{"formula": "monoclinic InSe", "sg": "C2/m", "xc": "GW (G0W0@r2SCAN)", "calculated VBM–CBM gap [eV]": 1.72, "expt.": "InSe (R3m): band gap = 1.35 eV (at an unstated temperature, from exciton peaks in transmission)"}
{"formula": "cubic potassium platinum protactinium oxide K₂PtPaO₆", "sg": "Fm-3m, #225", "xc": "r2SCAN meta-GGA", "heat of formation [eV per atom]": -2.17}
{"formula": "rhombohedral cesium titanium tungsten oxide Cs₂TiW₃O₁₂", "sg": "R-3m, #166", "xc": "r2SCAN shifted to the HSE06 gap", "n(0)": 2.23, "electronic dielectric constant": 4.99, "n at 589 nm": 2.34, "zero-frequency electronic birefringence Δn(0)": 0.093, "optical birefringence at 589 nm": 0.106, "V-number": 16}
{"formula": "TlAgO(SeO4)", "sg": "C2/c", "xc": "r2SCAN shifted to the HSE06 gap", "n(0)": 2.00, "electronic dielectric constant": 4.00, "n at 589 nm": 2.14, "zero-frequency electronic birefringence Δn(0)": 0.164, "optical birefringence at 589 nm": 0.359, "direct absorption onset at α = 1 μm⁻¹ [eV]": 2.13}
{"formula": "orthorhombic scandium iridium germanide Sc₄IrGe₈", "sg": "Pmm2, #25", "xc": "r2SCAN meta-GGA", "Drude plasma frequency [eV]": 3.66, "rms band velocity at the Fermi level [×10⁵ m/s]": 5.03, "product of electrical resistivity ρ and carrier mean free path λ [×10⁻¹⁶ Ω m²]": 20.0, "ħω_p,min [eV]": 1.95, "max. plasma freq. [eV]": 4.59, "best-axis ρλ [×10⁻¹⁶ Ω m²]": 12.8}
{"formula": "Sr3Cu2Sb4", "sg": "C2/m", "xc": "r2SCAN+rVV10", "bulk modulus [GPa]": 44}
{"formula": "LaY2Si4", "sg": "Immm", "xc": "r2SCAN meta-GGA", "atomic volume [Å^3/atom]": 21.6}
{"formula": "monoclinic thallium magnesium indium chloride TlMg₂InCl₆", "sg": "C2/c, #15", "xc": "r2SCAN+rVV10", "electron occupation of the 3p subshell per chlorine atom": 5.7, "Cl 3p-band center vs. VBM (occupied states) [eV]": -2.93}
{"formula": "V2Ru2SbAs", "sg": "Pm", "xc": "r2SCAN meta-GGA", "VB1–VB2 splitting [eV]": 0.00}
{"formula": "hexagonal praseodymium ruthenium boride PrRu₃B₂", "sg": "P6/mmm, #191", "xc": "r2SCAN meta-GGA", "imaginary part of the dielectric constant due to interband transitions at 0.5 eV": 55, "imaginary part of the dielectric constant due to interband transitions at 0.75 eV": 59, "imaginary part of the dielectric constant due to interband transitions at 1 eV": 56, "imaginary part of the dielectric constant due to interband transitions at 1.25 eV": 37, "imaginary part of the dielectric constant due to interband transitions at 1.5 eV": 19, "imaginary part of the dielectric constant due to interband transitions at 2 eV": 15}
{"formula": "triclinic cesium lead gallium fluoride CsPb₂GaF₈", "sg": "P-1, #2", "xc": "r2SCAN meta-GGA", "average Bader volume of Cs [Å³]": 33.0, "average Bader volume of Pb [Å³]": 22.4, "average Bader volume of Ga [Å³]": 6.5, "average Bader volume of F [Å³]": 14.9}
{"formula": "orthorhombic intermetallic Mg₂Ag₈Zn", "sg": "Imm2, #44", "xc": "r2SCAN meta-GGA", "absolute value of eQV_zz/h at the zinc nucleus [MHz]": 5.58, "frequency of the uppermost Zn NQR line [MHz]": 1.52}